Compound, Symmetry, Case, Method, Remark, Result, experimental value
SnSe, -, "2D form, strained +6% along both in-plane axes", LDA, -, calculated Eg (direct) 1.186 eV, -
HfSiSe, P4/nmm, -, PET-MAD-S 1.6 (machine-learned potential), -, atomic volume 18.5 Å3/atom, volume = 18.27 Å³/atom (diffraction)
Nb3Zr3VBi2, P-62m, -, PET-OMat-S (machine-learned potential), without LO-TO splitting, top zone-centre optical mode 262 cm⁻¹, -
ZnTe, P6422, "-3.6% biaxial strain in the (11-20) plane, other dimensions held", HSE06, -, nearest-neighbor distance averaged over all atoms 2.625 Å; minimum distance from Te to its nearest neighbors 2.621 Å; longest Te bond length in the first coordination shell 2.646 Å, -